Computed values

[r2SCAN] FeBi2Se4 [C2/m, No. 12]: ΔHf = -0.37 eV/atom
[r2SCAN] TlBiO2 [P21/m]: ΔHf = -1.07 eV/atom
[HSE06] β-SrCN2: ΔHf = -0.86 eV/atom [expt.: SrCN2 (phase not stated): formation enthalpy -72.5 kcal/mol (298 K)]
[PBE] NbCsCl3 [P6_3/mmc, No. 194]: ΔHf = -1.44 eV/atom
[r²SCAN+rVV10] HgK2S2 [Pbcm, No. 57]: ΔHf = -1.01 eV/atom
[r²SCANh] beta-Li2TiO3 [C2/c]: ΔHf = -2.90 eV/atom [expt.: formation enthalpy -1671 kJ/mol (298.15 K, National Bureau of Standards selected value)]
[r2SCAN] FeTlS2 [Cc, No. 9]: ΔHf = -0.56 eV/atom
[PBE] CH3B3O3 [C2, No. 5]: ΔHf = -1.21 eV/atom
[r2SCAN] Os2LiRbO6 [P-31m, No. 162]: ΔHf = -1.44 eV/atom
[PBE] Ba2SiOS3 [P21/m]: ΔHf = -1.94 eV/atom
[r²SCAN+D4] Bi2Ge2TeSe4 [P-3m1]: ΔHf = -0.27 eV/atom
[r2SCAN] Cd2BaP2 [P6_3/mmc, No. 194]: ΔHf = -0.74 eV/atom